{"formula": "argutite (GeO2)", "case": "(1 0 0) facet, d_slab = 6.6 Å", "xc": "PBEsol+D3(BJ)", "calculated smallest direct gap [eV]": 2.370, "expt.": "bulk GeO2 (rutile, P42/mnm): band gap = 4.68 eV"}
{"formula": "(0 0 1) rock-salt ZnO surface", "case": "d_slab = 10.7 Å", "xc": "HSE06@PBE", "calculated smallest direct gap [eV]": 3.771, "expt.": "bulk ZnO (P63mc): band gap = 3.4 eV (298 K)"}
{"formula": "InAlN2", "sg": "P3m1", "case": "(11-20) surface, 10.0 Å film", "xc": "r2SCAN", "calculated smallest direct gap [eV]": 1.300, "expt.": "Al0.5In0.5N (alloy, wurtzite, P63mc): optical gap = 2.56 eV (film, sputtered on sapphire, degenerate n-type 10^20-10^21 cm-3, Burstein-Moss shifted)"}
{"formula": "LiCuO2", "sg": "C2/m", "xc": "LAK", "calculated smallest direct gap [eV]": 1.255}
{"formula": "HfO2 (hafnium oxide)", "case": "(010) surface slab, ca. 8 Å thick", "xc": "PBE", "calculated smallest direct gap [eV]": 1.826}
{"formula": "(1 0 0) Ga3In2PAs4 surface", "sg": "I-4m2, #119", "case": "d_slab = 6.1 Å", "xc": "TPSS", "calculated smallest direct gap [eV]": 0.881}
{"formula": "InVC2", "sg": "R3m", "case": "(11-20) surface, 6.8 Å film", "xc": "HSEsol", "calculated smallest direct gap [eV]": 1.075}
{"formula": "2H-WS2", "case": "nanosheet, N = 3 layers", "xc": "HSE06@PBE", "calculated smallest direct gap [eV]": 2.357, "expt.": "bulk WS2 (P63/mmc): smallest direct gap = 1.97 eV (spectroscopic ellipsometry)"}
{"formula": "(1 1 0) BN surface", "sg": "F-43m, #216", "case": "d_slab = 16.6 Å", "xc": "PBE0@PBE", "calculated smallest direct gap [eV]": 5.279, "expt.": "BN (hexagonal (layered), P63/mmc): smallest direct gap = 6.42 eV (film, 300 K, photocurrent excitation spectroscopy)"}
{"formula": "CdZnS2", "sg": "R3m", "case": "(11-20) surface, 8.0 Å film", "xc": "HSE06@PBE", "calculated smallest direct gap [eV]": 2.917}
{"formula": "MoSSe", "sg": "C2/m, #12", "case": "nanosheet, number of layers: 1", "xc": "rev-vdW-DF2", "calculated smallest direct gap [eV]": 1.667}
{"formula": "Cu2O", "sg": "Pn-3m", "case": "(111) surface, 4.9 Å film", "xc": "HSE06", "calculated smallest direct gap [eV]": 2.076, "expt.": "bulk Cu2O (Pn-3m): band gap = 2.1 eV (direct)"}
{"formula": "InCl (indium chloride)", "case": "(001) surface slab, ~9 Å thick, outermost In replaced by Au", "xc": "HSE06", "calculated smallest direct gap [eV]": 4.066}
{"formula": "Sb2S3", "sg": "C2/m, #12", "case": "nanosheet, N = 2 layers", "xc": "HSE06@PBE", "calculated smallest direct gap [eV]": 1.682, "expt.": "bulk Sb2S3 (Pnma): smallest direct gap = 1.72 eV (single crystal, direct, optical absorption)"}
{"formula": "Bi2SbGaTe6", "sg": "Cm, #8", "case": "nanosheet, N = 2 layers", "xc": "rev-vdW-DF2", "remark": "doubtful: the gap is so narrow that the bands may be crossed or inverted", "calculated smallest direct gap [eV]": 0.372}
{"formula": "TiO2 (titanium oxide)", "case": "(100) surface slab, ~12 Å thick, outermost O replaced by Se", "xc": "PW91", "calculated smallest direct gap [eV]": 1.349}
{"formula": "Mo2S3Se", "sg": "Cm", "case": "sheet, 2 layers", "xc": "HSE06@PBE", "calculated smallest direct gap [eV]": 1.783}
{"formula": "(1 1 0) thortveitite-type Mg2As2O7 surface", "case": "d_slab = 10.2 Å", "xc": "HSE06@PBE", "remark": "doubtful: the cells may differ in a second way, such as a distortion that only some of them made, so their differences needn't come from the stated change", "calculated smallest direct gap [eV]": 5.507}
{"formula": "(0 1 0) GeSiO4 surface", "sg": "P2_1/c, #14", "case": "d_slab = 8.7 Å", "xc": "PBE+D3", "calculated smallest direct gap [eV]": 2.802}
{"formula": "(10-10) 4H-SiC surface", "case": "10.7 Å film with H-terminated surfaces", "xc": "PBE", "calculated smallest direct gap [eV]": 2.566, "expt.": "bulk SiC (3C, F-43m): smallest direct gap = 6.0 eV (298 K)"}
{"formula": "(11-20) Pb2TeS surface", "sg": "R-3m, #166", "case": "d_slab = 8.7 Å", "xc": "LDA", "calculated smallest direct gap [eV]": 1.187}
{"formula": "Si3H", "sg": "P-3m1, #164", "case": "nanosheet, N = 2 layers", "xc": "GLLB-SC", "calculated smallest direct gap [eV]": 2.109}
{"formula": "Sr2OS", "sg": "R-3m", "case": "(11-20) surface, 3.9 Å film", "xc": "PBE0@PBE", "calculated smallest direct gap [eV]": 4.049}
{"formula": "GaAl3N4", "sg": "Cm", "xc": "PBE", "calculated smallest direct gap [eV]": 3.575, "expt.": "Al0.75Ga0.25N (alloy, wurtzite, P63mc): band gap = 5.25 eV (film, 300 K, deep-UV photoluminescence)"}